Simulation summary

O4Sn3 in P2_1/c | rVV10 | lowest optical-branch frequency at the BZ center (negative for an imaginary mode): 70.42 1/cm
CrFeMn2Ta2 in C2/m | DFT-PBEsol | formation energy per atom: -0.23 eV per atom
SSe3Sr4 in Pm-3m | WC | formation energy per atom: -2.28 eV per atom
C2CrN4Nb4V in Cm, (100) plane strained biaxially by +3% | DFT-PBEsol | lowest optical-branch frequency at the BZ center (negative for an imaginary mode): 162.6 1/cm
CuIn2AsSe2 in I-4m2 | HISS | theoretical lowest direct bandgap: 1.007 eV
WMoRu2 in Pmmm | HSEsol | density of states N(E) averaged over approximately E_F ± 0.2 eV: 0.728 states/eV per atom | average band velocity magnitude at E_F: 7.009 10⁵ m/s
Be2SeTe in I-42d | PET-OMAD-S (machine-learned potential) | compression modulus: 68 GPa
Cr4N in Cmmm | WC | density of states N(E) averaged over approximately E_F ± 0.2 eV: 1.057 states/eV per atom
Ga2InSSeTe in Cm | TASK | theoretical band gap E_g: 1.78 eV
marcasite-type RuAs2 in Pnnm, +3% uniaxial strain along [001] | DFT-r2SCAN | maximum first-shell As–neighbour separation r_max: 2.487 angstrom | average lateral strain: -0.510 %
Nb4ZnGeC2 in P-6m2 | PET-OMat-S (machine-learned potential) | elastic modulus C44: 101.4 GPa | Poisson's ratio ν_H in the Hill approximation: 0.266 | aggregate compressional wave velocity V_P: 6.133 km/s | polycrystalline transverse sound velocity: 3.465 km/s | elastic-constant Debye temperature T_D: 468.2 K
BaFMnP in P4/nmm | DFT-r2SCAN | formation energy per atom: -2.13 eV per atom
BaZrF6 in Cmme | DFT-PBEsol | lowest optical-branch frequency at the BZ center (negative for an imaginary mode): 29.25 1/cm
HfAg2In in P2/m | DFT (LDA) (remark: doubtful: it includes the strain energy of another functional's geometry) | formation energy per atom: -0.06 eV per atom
La2MgO6Sn in R-3, +2.4% [0001] uniaxial strain | PET-OMAD-S+D3(BJ) (machine-learned potential) | lowest optical-branch frequency at the BZ center (negative for an imaginary mode): 43.96 1/cm
Al2InN6Sc2Y in Cm, sheared by +3% between the [001] and [010] axes | DFT-HSE06 | theoretical lowest direct bandgap: 2.612 eV
CuGaHf2 in Fm-3m | DFT-PBEsol | theoretical band gap E_g: 0.00 eV
ClH2I3La2 in P3m1, using the Y2H2ClI3 cell parameters | HSE06+D3 | average distance from each atom to its closest neighbor: 2.685 angstrom | mean bond length between the La site and its 3 nearest neighbours: 2.263 angstrom
Ba4OP in P2/m | DFT-HSE06 | density of states N(E) averaged over approximately E_F ± 0.2 eV: 0.662 states/eV per atom
Be5Pd in F-43m | DFT-PBEsol | density of states N(E) averaged over approximately E_F ± 0.2 eV: 0.141 states/eV per atom | directionally averaged bare plasma frequency: 2.966 eV | direction-averaged ρλ: 27.07 10⁻¹⁶ Ω m²
Be3Cd2STe4 in R3m | DFT-PBEsol | lowest optical-branch frequency at the BZ center (negative for an imaginary mode): 28.70 1/cm
AlB2-type ScB2 in P6/mmm | DFT-r2SCAN | phonon contribution to the basal-plane electrical resistivity at room temperature: 8.381 uOhm cm | c-axis resistivity due to electron-phonon scattering at room temperature: 9.246 uOhm cm | electron-phonon coupling constant λ: 0.316 | electron mean free path (EMFP) at room temperature: 13.55 nm [measured: resistivity = 15 μΩ cm (295 K), resistivity = 55 μΩ cm (293 K, approximate, read from a figure)]
Ca3NF3 in Pm-3m | DFT (LDA) | compression modulus: 91 GPa
TiMnRhSi in F-43m | DFT (LDA) | Poisson's ratio ν_H in the Hill approximation: 0.292 | aggregate compressional wave velocity V_P: 7.299 km/s | polycrystalline transverse sound velocity: 3.957 km/s | elastic-constant Debye temperature T_D: 571.8 K
AsNa2O8PSr2 in Amm2 | DD-RSH-CAM+SOC | theoretical band gap E_g: 8.20 eV
Au3Cu2 in C2/m | DFT-r2SCAN | avg. distance from Au to its 12 NNs: 2.797 angstrom
Ge4PbS2SnTe4 in Cm, (001) biaxial strain, ε_∥ = +3%, ε_⊥ = 0 | DFT-PBEsol | theoretical band gap E_g: 0.41 eV
InGaP2 in Cmmm, at 3 GPa | r2SCAN+D3(BJ) | mean electronic dielectric constant ε_∞: 8.733 | long-wavelength index of refraction (isotropic average): 2.955
Ga3Zn in I4/mmm | DFT-PBEsol | theoretical density: 6.772 g/cc | average distance from each atom to its closest neighbor: 2.846 angstrom | lattice parameter a: 4.165 angstrom | cell length c: 7.763 angstrom | mean bond length between the Ga site and its 12 nearest neighbours: 2.879 angstrom
As3Ga2In2Sb in Fmm2 | MACE-MPA-0 (machine-learned potential) | modulus of rigidity (Hill average): 23.48 GPa | Young's modulus (Voigt–Reuss–Hill average): 61.04 GPa | highest zone-center phonon frequency of the computed cell: 223.2 1/cm | Poisson's ratio ν_H in the Hill approximation: 0.300 | empirical-model Hv: 3.545 GPa | aggregate compressional wave velocity V_P: 3.951 km/s
HfZrO in P3m1, +1.2% shear strain between [0001] and [1-100] | DFT-PBEsol | resistivity ρ at 300 K: 24.0 uOhm cm
Al2MnTl in I4/mmm | DFT-HSE06 (remark: not the ground state) | mean atomic volume: 19.2 Å3/atom